Compound  Space group  Case  Theory  Remark  Result  lab value
FePtNi<sub>2</sub>  C2/m  -  PBE  -  ΔE<sub>f</sub> -0.08 eV atom⁻¹  -
SnBi<sub>2</sub>Se<sub>2</sub>S  Imm2  -  PBE  -  N(E) within ~0.2 eV of E<sub>F</sub> 0.470 states/eV per atom  -
B2 potassium chloride  -  fixed TlCl cell  r2SCAN  -  theoretical E<sub>g</sub> 5.57 eV  unstrained KCl (rocksalt, Fm-3m): band gap 8.4 eV
ordered In<sub>0.25</sub>Ga<sub>0.75</sub>N  P3m1  -  r2SCAN  -  atomic volume 12.4 Å^3/atom  -
ScAlO3  C2/m  +1.6% biaxial strain in the (001) plane  PBEsol  -  theoretical E<sub>g</sub> 4.12 eV  -
FeIr<sub>3</sub>PtNi<sub>3</sub>  P-4m2  -  PET-OMat-S (machine-learned potential)  -  atomic volume 13.0 Å^3/atom  -
simple cubic germanium  -  -  PW91  -  atomic volume 20.6 Å^3/atom  Ge (Fd-3m): volume 22.63 Å³/atom (diffraction)
ordered MoSe<sub>0.5</sub>Te<sub>1.5</sub>  P3m1  (0001) in-plane biaxial strain of +1.5%, no out-of-plane cell relaxation  LDA  -  effective mass of electrons 0.80 m₀  -
VSSe  P-6m2  biaxially strained by +1% in the (0001) plane  LDA  -  net magnetization 0.18 μ_B/atom  -
simple cubic bismuth  -  -  vdW-DF  -  atomic volume 37.5 Å^3/atom  Bi (R-3m): volume 35.38 Å³/atom (diffraction)
GaAlSe<sub>3</sub>  Cm  -  PBEsol  -  theoretical lowest direct bandgap 0.925 eV  -
CaMgGe  F-43m  -  PBEsol  -  a 6.722 Å; density ρ 2.997 g/cc; avg. NN distance r<sub>NN</sub> 2.911 Å  -
ZnSiS<sub>3</sub>  R3c  ε_[0001] = +1%, uniaxial  HSE06@PBE  -  theoretical lowest direct bandgap 1.143 eV  -
chromium(III) chloride  -  atomically thin sheet, both in-plane lattice constants changed by +1.5%  PBEsol  -  avg. NN distance r<sub>NN</sub> 2.332 Å; vertical distance between the top and bottom atoms 2.619 Å; minimum first-shell coordination distance d<sub>min</sub> of Cl 2.332 Å; maximum first-shell bond length around chlorine 2.332 Å  -
hafnium ditelluride  -  atomically thin sheet, both in-plane lattice constants changed by +1%  PBEsol  -  N(E) within ~0.2 eV of E<sub>F</sub> 0.212 states/eV per atom  -
Ti2Ni  I4/mcm  -  r2SCAN  -  density ρ 5.810 g/cc; avg. NN distance r<sub>NN</sub> 2.527 Å; a 6.001 Å; lattice parameter c 4.902 Å; average nearest-neighbor distance at the 15-coordinate Ti site 2.931 Å  -
ordered W<sub>0.25</sub>Mo<sub>0.75</sub>Se<sub>1.25</sub>Te<sub>0.75</sub>  P3m1  under 4 GPa pressure  HSE06@PBE  -  theoretical lowest direct bandgap 1.453 eV  -
silver thioarsenite  R3c  uniaxially strained by +3% along [0001], zero transverse strain  LDA  -  orientationally averaged effective hole mass (harmonic average) 0.516 m₀  -
lanthanum gallate  Imma  biaxially strained by -0.75% in the (010) plane  PET-MAD-S 1.6 (machine-learned potential)  -  E<sub>strained</sub> − E<sub>unstrained</sub> 1.317 meV/atom; mean biaxial stress (tension positive) -2.416 GPa  -
NbSiP  P4/nmm  fixed NbSiAs cell  r2SCAN  -  theoretical E<sub>g</sub> 0.00 eV  -
CoPtNi<sub>2</sub>Si<sub>4</sub>  Pm  -  r2SCAN  -  a 5.180 Å; lattice parameter b 3.368 Å; lattice parameter c 5.785 Å; density ρ 7.960 g/cc; avg. NN distance r<sub>NN</sub> 2.294 Å; conventional unit cell angle β 90.12 degrees  -
lead zirconate  Amm2  (001) in-plane biaxial strain of -3%, no out-of-plane cell relaxation  PET-OMat-S (machine-learned potential)  -  E<sub>strained</sub> − E<sub>unstrained</sub> 28.63 meV/atom; mean biaxial stress (tension positive) -10.88 GPa  -
alpha-lithium gallate  -  ε_[0001] = -1.5%, uniaxial  PBE+D3(BJ)  -  lowest optical phonon frequency at Γ (imaginary shown as negative) 231.4 1/cm  -
silica  P6<sub>3</sub>22  -  PBE  -  a 5.113 Å; lattice parameter c 8.629 Å; density ρ 2.043 g/cc; avg. NN distance r<sub>NN</sub> 1.620 Å; minimum first-shell coordination distance d<sub>min</sub> of Si 1.615 Å; maximum first-shell bond length around silicon 1.624 Å  a = 5.01 Å (β-tridymite (intermediate)); SiO2 (amorphous, fused quartz): density 2200 kg/m³ (298 K)
Ga4SeS3  P3m1  -1.6% biaxial strain in the (0001) plane  PET-MAD-S 1.6+D3(BJ) (machine-learned potential)  -  E<sub>strained</sub> − E<sub>unstrained</sub> 5.211 meV/atom; mean biaxial stress (tension positive) -2.456 GPa  -
Ga<sub>5</sub>AlP<sub>5</sub>As  Cm  -  PBE  doubtful  effective mass of electrons 0.23 m₀  -
Ba2ZrPbO6  P4/mmm  -  PBEsol  -  bulk modulus K 142 GPa  -
γ-CuI  F-43m  +2% biaxial strain in the (111) plane  PBE  -  effective mass of electrons 0.15 m₀  unstrained CuI (F-43m): electron mass 0.33 m_e (weighted average over directions)
cubic lanthanum titanium trioxide  Pm-3m  biaxially strained by +1.2% in the (001) plane  WC  -  N(E) within ~0.2 eV of E<sub>F</sub> 0.403 states/eV per atom; E<sub>strained</sub> − E<sub>unstrained</sub> 4.004 meV/atom; mean biaxial stress (tension positive) 4.446 GPa  -
beta-Sn  I41/amd  -  GFN1-xTB (tight binding)  -  atomic volume 22.2 Å^3/atom  volume 27.06 Å³/atom (298 K, diffraction)
HfSiO4  P21/c  -  HSE06@PBE  -  theoretical lowest direct bandgap 5.034 eV  -
ordered CuIn<sub>0.5</sub>Ga<sub>0.5</sub>Se<sub>2</sub>  I-4  -  PBE  -  a 5.775 Å; lattice parameter c 11.56 Å; density ρ 5.403 g/cc; avg. NN distance r<sub>NN</sub> 2.471 Å; minimum first-shell coordination distance d<sub>min</sub> of Se 2.438 Å; maximum first-shell bond length around selenium 2.641 Å  -